Simulation summary

Q: What does HISS give for the (001) surface of Pd8AuIn2 (Immm) (12.0 Å film)?
A: The calculated band gap is 0.0 eV.

Q: What does DD-r²SCANH give for CuAgMnSiS4 (I-4)?
A: The calculated band gap is 2.6 eV.

Q: What does DFT-HSE06 give for the (001) face of Sc$_{4}$TiSb$_{5}$ (I4/mmm) (14.4 Å film)?
A: The calculated band gap is 0.0 eV.

Task: estimate the optB88-vdW result for a (11$\bar{2}$0) thin film of SrHgO$_{2}$ (about 12 Å thick, with Zn for the outermost Hg).
Answer: calculated band gap 2.2 eV

Task: estimate the DFT-HSE06 result for the (010) face of anticotunnite Li$_{2}$S (9.4 Å film).
Answer: calculated band gap 4.1 eV

Q: What does DFT-HSE06 give for the (110) face of RuCo$_{2}$Ni$_{2}$Al$_{5}$ (P4mm) (8.2 Å film)?
A: The calculated band gap is 0.0 eV.

Q: What does GW (G₀W₀@r²SCAN) give for SrTe (P6$_{3}$/mmc)?
A: The calculated band gap is 3.1 eV.
Measurements on SrTe (Fm-3m) find a smallest direct gap of 3.6 eV (optical spectroscopy).

Task: estimate the optPBE-vdW result for Ta3NbS8 (R3m).
Answer: calculated band gap 0.0 eV

Q: What does BEEF-vdW give for the (100) surface of Y4ZnGa3 (Imm2) (7.9 Å film)?
A: The calculated band gap is 0.0 eV.

Q: What does r²SCAN+rVV10 give for Mn$_{3}$Ge (Fm$\bar{3}$m)?
A: The calculated band gap is 0.0 eV.
Measurements on Mn3Ge (phase not stated) find a band gap of 0 eV (a metal, no gap).

Task: estimate the N12-SX result for RbSn$_{2}$Br$_{5}$ (I4/mcm).
Answer: calculated band gap 3.2 eV
Measurements on it find an optical gap of 3.2 eV (powder, optical spectroscopy).

Task: estimate the DFT-PBEsol result for the (100) face of C49 HfGe$_{2}$ (3.8 Å film).
Answer: calculated band gap 0.0 eV
Measurements on bulk HfGe2 (Cmcm) find a band gap of 0 eV (a metal, no gap).

Task: estimate the TM result for a sheet of TlBr (Cmcm) (1 layer).
Answer: calculated band gap 3.1 eV
As measured, bulk TlBr (Pm-3m) has a band gap of 2.68 eV.

Q: What does DFT-HSE06 give for IrPtSi (F$\bar{4}$3m)?
A: The calculated band gap is 0.0 eV.

Q: What does HSE06+D3(BJ) give for 1T-PtS$_{2}$ (P$\bar{3}$m1)?
A: The calculated band gap is 1.1 eV.
In experiments on it, the band gap is 0.7 eV (powder, quoted from Hulliger).

Task: estimate the HISS result for the (11$\bar{2}$0) face of BaAlSnH (P3m1) (6.9 Å film).
Answer: calculated band gap 0.5 eV

Q: What does DFT-r2SCAN give for PbSn2Te3 (Immm)?
A: The calculated band gap is 0.4 eV.

Q: What does DFT-HSE06 give for Mn$_{5}$Co$_{2}$ (C2/c)?
A: The calculated band gap is 0.0 eV.

Task: estimate the DFT-HSE06 result for Lu3NiGa2InGe2 (Amm2).
Answer: calculated band gap 0.0 eV

Q: What does DFT (LDA) give for the (100) surface of ScGa (Cmcm) (7.9 Å film)?
A: The calculated band gap is 0.0 eV.

Q: What does HISS give for the (110) face of HfZr$_{3}$CN$_{3}$ (P4mm) (11.4 Å film)?
A: The calculated band gap is 0.0 eV.

Q: What does DFT-HSE06 give for IrRhCoAl3 (P4mm)?
A: The calculated band gap is 0.0 eV.

Task: estimate the SG4 result for the (010) surface of InAl2N3 (Cc) (4.9 Å film).
Answer: calculated band gap 0.7 eV

Q: What does HISS give for the (110) face of Ca$_{4}$YIn$_{5}$ (P4/mmm) (10.7 Å film)?
A: The calculated band gap is 0.0 eV.

Task: estimate the SCAN0 result for CuHg$_{2}$GaSe$_{4}$ (Fmm2).
Answer: calculated band gap 1.2 eV

Q: What does rVV10 give for a sheet of Ga2Te5 (Cmc21) (2 layers)?
A: The calculated band gap is 0.7 eV.
Experiment gives Ga2Te5 (I4/m) a smallest direct gap of 1.36 eV (film, optical absorption corrected for scattering).

Q: What does DFT-HSE06 give for the (11$\bar{2}$0) face of SrPb$_{2}$Te$_{3}$ (P$\bar{3}$m1) (11.5 Å film)?
A: The calculated band gap is 1.4 eV.

Task: estimate the r²SCAN+SOC result for the (11$\bar{2}$0) face of NiAs-type ScTe (14.1 Å film).
Answer: calculated band gap 0.0 eV

Q: What does HISS give for the (110) face of MoCu (P4/mmm) (5.4 Å film)?
A: The calculated band gap is 0.0 eV.

Task: estimate the DFT-HSE06 result for the (100) face of YRhAu$_{2}$ (I4/mmm) (6.0 Å film).
Answer: calculated band gap 0.0 eV

Q: What does rVV10 give for an isolated sheet of C$_{2}$N$_{2}$H$_{5}$Cl (Cmc2$_{1}$) (2 layers)?
A: The calculated band gap is 3.9 eV.

Task: estimate the mBEEF result for the (100) face of BaMg$_{2}$AuAg (I4mm) (4.5 Å film).
Answer: calculated band gap 0.0 eV